[r2SCAN meta-GGA] Al2Nb (P6/mmm, no. 191): cell volume per atom = 16 Å³ per atom
[r2SCAN meta-GGA] YRu2P2 (I4/mmm), -2% uniaxial strain along [001]: lattice parameter a = 4.048 Å, lattice parameter c = 9.379 Å, density ρ = 7.626 g cm⁻³, average nearest-neighbor distance = 2.490 Å, minimum first-shell distance around Ru = 2.339 Å, maximum first-shell bond length around ruthenium = 2.339 Å
[DFT (PBE)] AlGaYN3 (P21, no. 4): CBM effective mass = 0.69 m_0
[PET-OMat-S (machine-learned potential)] Ni2Pt (Immm, no. 71), -1% uniaxial strain along [100]: cell volume per atom = 12 Å³ per atom
[DFT (PBEsol)] V2NbTaN4 (Pmm2, no. 25): theoretical VBM–CBM gap = 0.0 eV
[DFT (PBE)] Sn5Ge7 (P3): lattice parameter a = 7.488 Å, lattice parameter c = 7.136 Å, density ρ = 5.280 g cm⁻³, average nearest-neighbor distance = 2.600 Å
[DFT (PBEsol)] MoCrO6, 2D form, -0.5% biaxial strain in its plane (remark: doubtful): IP = 8.6 eV
[DFT (PBE)] SnSiO4 (C2, no. 5), +1.5% uniaxial strain along [010], other dimensions held: CBM effective mass = 0.64 m_0
[r2SCAN meta-GGA] NbTaZrN3 (Imm2, no. 44), -1.2% biaxial strain in the (001) plane: lattice parameter a = 3.108 Å, lattice constant b = 4.388 Å, lattice parameter c = 9.736 Å, density ρ = 10.18 g cm⁻³, average nearest-neighbor distance = 2.183 Å, minimum first-shell distance around N = 2.150 Å
[r2SCAN meta-GGA] Ni3O4 spinel: DOS within ~0.4 eV of E_F = 0.600 states/eV per atom
[SCAN] PdPtK4F12 (R-3m, no. 166): theoretical smallest valence-to-conduction band gap at the same k-point = 2.153 eV
[ADP (force field)] hcp niobium (P63/mmc, no. 194) (remark: doubtful: it relaxed to a cell whose proportions differ from the given one's by over 8%): cell volume per atom = 17 Å³ per atom; vs lab value: Nb (Im-3m): volume = 18.56 Å³/atom (diffraction)
[SevenNet-0+D3(BJ) (machine-learned potential)] Ga8P5As3 (Pm): bulk modulus K = 75 GPa
[DFT (PBEsol)] GeSi5 (C2/m, no. 12), +3.6% biaxial strain in the (100) plane: cell volume per atom = 21 Å³ per atom
[vdW-DF-cx] HgZnTe2 (P3m1): formation energy from the elements = -0.2 eV atom⁻¹
[r2SCAN meta-GGA] NbTa3O10 (Pmm2, no. 25), +4.5% uniaxial strain along [001], other dimensions held: hole effective mass (harmonic mean over directions) = 2.032 m_0, energy relative to the unstrained structure = 27.21 meV per atom, uniaxial stress (tension positive) = 10.06 GPa
[revTPSS] δ′-dititanium nitride: cell volume per atom = 13 Å³ per atom; vs lab value: volume = 12.58 Å³/atom (diffraction)
[PW91] MoWO6 (Fm-3m, no. 225), +1% biaxial strain in the (001) plane: energy relative to the unstrained structure = 2.783 meV per atom, direction-averaged in-plane stress σ_ip (positive for tension) = 5.283 GPa
[PET-OMat-S (machine-learned potential)] 4H-germanium: energy difference ΔE with respect to the P43212 phase = -130.7 meV per atom
[MACE-MPA-0 (machine-learned potential)] Al5Ni4Pt (P4/mmm, no. 123): formation energy from the elements = -0.7 eV atom⁻¹
[HSE06@PBE] GaAlB2N4 (P3m1), +1.5% biaxial strain in the (0001) plane: theoretical smallest valence-to-conduction band gap at the same k-point = 4.458 eV
[rev-vdW-DF2] RuTaBa2O6 (P4/mmm, no. 123): total magnetic moment per atom = 0.1 μB/atom
[vdW-DF-cx] HfTaSi2 (P21/m, no. 11), on the lattice of ZrHfSi2: DOS within ~0.2 eV of E_F = 0.462 states/eV per atom
[SevenNet-l3i5 (machine-learned potential)] NbAlLu4O10 (Cc, no. 9), -2.4% biaxial strain in the (100) plane: energy relative to the unstrained structure = 7.401 meV per atom, direction-averaged in-plane stress σ_ip (positive for tension) = -3.470 GPa